Benchmark for AlSi2ON3 (P63/m)

Band gap. Calculations give 4.76 eV with HSEsol, 3.86 eV with r²SCAN and 5.98 eV with DD-r2SCANH. Experiment gives 6.2 eV (beta-sialon, ceramic).

Young's modulus. Calculations give 257 GPa with r²SCAN. Measurements give 230 GPa (β, ceramic).

Density. Calculations give 3.13 g/cm³ with r²SCAN and 3.17 g/cm³ with HSEsol. In the lab it is 3.112 g/cm³ (β, calculated from lattice parameters) and 3.123 g/cm³ (β, calculated from lattice parameters).